When trigonal OPb₂Ti₆ in P3̄m1 is calculated with vdW-DF2, the calculated band-gap energy is 0.00 eV.
When the trigonal PSe₂Y₃(101̄0) surface in P3̄m1 (13.8 Å film) is calculated with PBEsol, the calculated band-gap energy is 0.00 eV.
When LaNiAgSi2 in P4/nmm is calculated with HSE06, the calculated band-gap energy is 0.00 eV.
When cubic Al₂Ni in Fm3̄m is calculated with PBEsol, the calculated band-gap energy is 0.00 eV.
We ran HSE06 on orthorhombic CoGe₂IrTa₂ in Cmm2 and found that its calculated band-gap energy is 0.00 eV.
When the monoclinic CrF₈Sc₂(110) surface in C2/m (15.3 Å film) is calculated with HISS, the calculated band-gap energy is 5.19 eV.
When monoclinic Al₂GaIn₃P₆ in Cm is calculated with vdW-DF-C09, the calculated band-gap energy is 1.38 eV.
When a (110) film of Ti2TaIr (about 9 Å thick) is calculated with BLYP, the calculated band-gap energy is 0.00 eV.
We ran HISS on a sheet of PbO in P63mc (2 layers) and found that its calculated band-gap energy is 3.20 eV. Experimentally, bulk PbO (phase not stated) has a band gap of 2.8 eV.
When the (11-20) surface of Pb2SnSSe2 in P-3m1 (4.2 Å film) is calculated with PBEsol, the calculated band-gap energy is 1.30 eV.
We ran HSE06 on the tetragonal RhSnSr(100) surface in P4/nmm (9.0 Å film) and found that its calculated band-gap energy is 0.00 eV.
When tetragonal Pb₃SeSn₂Te₄ in I4/mmm is calculated with TPSS (remark: doubtful: the gap is so narrow that the bands may be crossed or inverted), the calculated band-gap energy is 0.11 eV.
We ran HSE06 on tetragonal AgO₃Ta in P4/mbm and found that its calculated band-gap energy is 3.22 eV.
We ran HSEsol on the hexagonal Co₂Ga₃RhZr₃(101̄0) surface in P6̄2m (12.0 Å film) and found that its calculated band-gap energy is 0.00 eV.
When tetragonal CsFrKNbO₄ in I4̄ is calculated with TASK, the calculated band-gap energy is 6.30 eV.
We ran r2SCAN+rVV10 on the monoclinic Cu₅Ni₆Ta(001) surface in P2/m (6.1 Å film) and found that its calculated band-gap energy is 0.00 eV.
When rhombohedral As₂CrSc in R3̄m is calculated with r2SCAN, the calculated band-gap energy is 0.00 eV.
We ran r2SCAN0 on tetragonal Ga₂S₂Se₂Zn in P4̄2m and found that its calculated band-gap energy is 3.42 eV.
We ran optPBE-vdW on MgSnPAs in Cc and found that its calculated band-gap energy is 0.92 eV.
We ran HSE06@PBE on the (11-20) surface of SnGeSeTe in R3m (8.4 Å film) and found that its calculated band-gap energy is 1.18 eV.
When CaNbRh2 in P4/mmm is calculated with HSE06, the calculated band-gap energy is 0.00 eV.
When Ta6Mo5Co in Immm is calculated with WC, the calculated band-gap energy is 0.00 eV.
When the (100) surface of Cu2CdSiS4 in I-42m (13.5 Å film) is calculated with HSE06, the calculated band-gap energy is 1.85 eV. When bulk Cu2CdSiS4 (orthorhombic, Pmn21) is measured, the band gap is 2.45 eV.
When the tetragonal La₂Mg(110) surface in P4/mmm (10.6 Å film) is calculated with HSEsol, the calculated band-gap energy is 0.00 eV.
When the tetragonal AgCoZr₄(101) surface in P4/mcc (6.2 Å film) is calculated with HSE06, the calculated band-gap energy is 0.00 eV.
We ran HSE06 on tetragonal AlIn₈ in I4/mmm and found that its calculated band-gap energy is 0.00 eV.
We ran BEEF-vdW on monoclinic Al₂Mg₃Tl₄ in C2/m and found that its calculated band-gap energy is 0.00 eV.
When the tetragonal PtZn₃(100) surface in I4/mmm (3.8 Å film) is calculated with AM05, the calculated band-gap energy is 0.00 eV.
When AgSn2As3 in Cc is calculated with r2SCAN, the calculated band-gap energy is 0.00 eV.
We ran TM on the (001) surface of ZnO2 in Pa-3 (7.3 Å film) and found that its calculated band-gap energy is 2.00 eV. In the lab, ZnO2 (Pa-3) shows a band gap of 4.5 eV (nanostructure, optical measurement).
When BaSrSb2H2 in P1 is calculated with SOGGA, the calculated band-gap energy is 0.00 eV.
When the tetragonal ordered Ge₀.₂₅Si₀.₇₅(110) surface in I4̄2d (15.5 Å film, hydrogen-capped) is calculated with TASK, the calculated band-gap energy is 1.38 eV.